Simulation summary

Calculations on InBr (indium(I) bromide) in Fm-3m with r²SCAN+SOC yield a volume per atom of 36.3 A^3/atom. Experimentally, InBr (Cmcm) has a volume of 32.67 Å³/atom (diffraction).

With AM05, we obtain for MnP-type rhodium germanide a volume per atom of 14.8 A^3/atom. When it is measured, the volume is 15.01 Å³/atom (diffraction).

Calculations on Sn5S2SeTe2 in R-3m (at 8 GPa) with TM yield a volume per atom of 23.9 A^3/atom.

Calculations on Sr₂WO₄ in I4/mmm with MACE-MPA-0 (machine-learned potential) yield a volume per atom of 14.8 A^3/atom.

Calculations on Lu₂AsTe in P-3m1 with PET-OMAD-S (machine-learned potential) yield a volume per atom of 25.0 A^3/atom.

Calculations on ZrTaRu2 in P4/mmm (-1.2% uniaxial strain along [100]) with HSE06 yield a volume per atom of 16.3 A^3/atom.

With r2SCAN, we obtain for ordered NiSi₀.₅Ge₀.₅ in Fm-3m (pressure: 12 GPa) a volume per atom of 11.1 A^3/atom.

Calculations on Ru₃Ge in P6₃/mmc with HSE06 yield a volume per atom of 13.5 A^3/atom.

With GFN1-xTB (tight binding), we obtain for MoNb9 in P4/mmm a volume per atom of 18.7 A^3/atom.

With SevenNet-l3i5 (machine-learned potential), we obtain for Hf₄C₃ in R-3m a volume per atom of 14.3 A^3/atom.

With r2SCAN, we obtain for chalcopyrite silver indium sulfide in I-42d (-1.5% axial strain in the [110] direction) a volume per atom of 24.5 A^3/atom. In experiments on unstrained AgInS2 (I-42d), the volume is 24.16 Å³/atom (diffraction).

With r2SCAN, we obtain for UCuSn in P6₃/mmc (ε_biax = +2% in the (0001) plane) a volume per atom of 20.6 A^3/atom.

Calculations on Ti₄CoAl₃ in Cm (ε_biax = +0.5% in the (001) plane) with PET-OMat-S (machine-learned potential) yield a volume per atom of 15.6 A^3/atom.

With Stillinger-Weber (force field), we obtain for Cd₂Hg₄Se₃S₃ in P1 a volume per atom of 26.5 A^3/atom.

Calculations on Lu₂NiIrAl₄ in Amm2 with MACE-MPA-0 (machine-learned potential) yield a volume per atom of 17.6 A^3/atom.

Calculations on Ru₄NiAl₅ in C2/m with r2SCAN yield a volume per atom of 13.0 A^3/atom.

Calculations on La₂MnRu₃As₄ in P-4m2 with r2SCAN yield a volume per atom of 18.9 A^3/atom.

With r2SCAN, we obtain for MnAl (manganese aluminum) in P4/mmm a volume per atom of 13.4 A^3/atom.

With MS1, we obtain for beta1-Cu₃Al a volume per atom of 12.0 A^3/atom.

Calculations on SnBi₄S₇ in Cm with rev-vdW-DF2 yield a volume per atom of 25.9 A^3/atom.

With LDA, we obtain for bcc nickel a volume per atom of 10.1 A^3/atom. In experiments on Ni (Fm-3m), the volume is 10.94 Å³/atom (diffraction).

With WC, we obtain for MgNbCo₂ in Fm-3m a volume per atom of 13.4 A^3/atom.

With r2SCAN, we obtain for CaInSn₄ in Immm a volume per atom of 28.1 A^3/atom.

With r²SCAN-L, we obtain for Sr₂Zn₃Al₅ in P-4m2 (ε_biax = +1.5% in the (110) plane) a volume per atom of 21.2 A^3/atom.